We ran r2SCAN on S-substituted polar orthorhombic HfO₂ (Pca2_1) with S on 3.12% of the anion sites (stress-free, Hf32O62S2 cell) (remark: not checked against measurements) and found that its lattice parameter a is 5.277 angstrom, its unit-cell edge b is 5.068 angstrom and its lattice constant c is 5.075 angstrom.
When polar orthorhombic HfO₂ (space group Pca2_1) with 3.12% of the cations replaced by Y and 3.12% by P (stress-free, one quasi-random Hf30YPO64 cell) is calculated with PBEsol (remark: not checked against measurements), the lattice parameter a is 5.242 angstrom, the unit-cell edge b is 5.026 angstrom and the lattice constant c is 5.063 angstrom.
We ran r2SCAN+rVV10 on layered hexagonal (held flat) AlN with Sr on 8.33% of the cation sites and Si on 8.33% of the cation sites (stress-free, one quasi-random Al40Sr4Si4N48 cell) (remark: not checked against measurements) and found that its lattice parameter a is 3.362 angstrom and its lattice constant c is 4.252 angstrom.
When B1-phase GaN with Li occupying 4.17% and Ti occupying 8.33% of cation sites (stress-free, one quasi-random Ga42Ti4Li2N48 cell) is calculated with r2SCAN+rVV10 (remark: not checked against measurements), the lattice parameter a is 4.217 angstrom.
We ran PBEsol on Mg/Zr co-substituted AlN in the layered hexagonal phase, kept flat, with cation-site fractions of 8.33% and 8.33%, respectively (clamped to the wurtzite phase's (0001) plane at -3% biaxial strain, one quasi-random Al40Mg4Zr4N48 cell) (remark: not checked against measurements) and found that its lattice parameter a is 3.087 angstrom and its lattice constant c is 4.679 angstrom.
We ran LDA on zinc blende AlN with Ca on 4.17% of the cation sites and Ge on 4.17% of the cation sites (stress-free, one quasi-random Al44Ca2Ge2N48 cell) (remark: not checked against measurements) and found that its lattice parameter a is 4.378 angstrom.
We ran r2SCAN+rVV10 on Be/Ti co-substituted GaN in the layered hexagonal phase, kept flat, with cation-site fractions of 12.5% and 12.5%, respectively (stress-free, one quasi-random Ga36Be6Ti6N48 cell) (remark: not checked against measurements) and found that its lattice parameter a is 3.262 angstrom and its lattice constant c is 4.675 angstrom.
We ran PBEsol on hexagonal ZnO (P6₃mc) (wurtzite structure, under a constant hydrostatic tension of 2 GPa) and found that its lattice parameter a is 3.247 angstrom and its lattice parameter c is 5.243 angstrom.
When rhombohedral Sb₂Te₃ (R3̄m) (tetradymite structure) is calculated with optB88-vdW, the lattice parameter a is 4.349 angstrom and the lattice parameter c is 30.834 angstrom.
When Na-doped rocksalt ZnO with 8.33% cation substitution and charge-compensating vacancies on 4.17% of the oxygen sites (stress-free, one quasi-random Zn44Na4O46 cell) is calculated with LDA (remark: not checked against measurements), the lattice parameter a is 4.231 angstrom.
We ran PBEsol on a periodic stack of TiO₂ and GeO₂ (101) layers sharing one rutile lattice (2 and 2 cation planes in turn, stress-free, space group P21/c, the ideal rutile cell's axes) (remark: not checked against measurements) and found that its lattice parameter a is 4.508 angstrom, its cell parameter along the b axis is 4.502 angstrom, its lattice parameter c is 2.928 angstrom, its Vf.u. is 29.71 Å³ and its maximum lattice angle deviation from 90° is 0.1 degrees.
When orthorhombic CaNiIn₄ (Cmcm) is calculated with PBEsol, the lattice parameter a is 4.3713 angstrom, the unit-cell edge length b is 16.528 angstrom and the lattice parameter c is 7.2557 angstrom. When it is measured, a = 4.401, b = 16.549, c = 7.294 Å (diffraction, on the paper's own axes).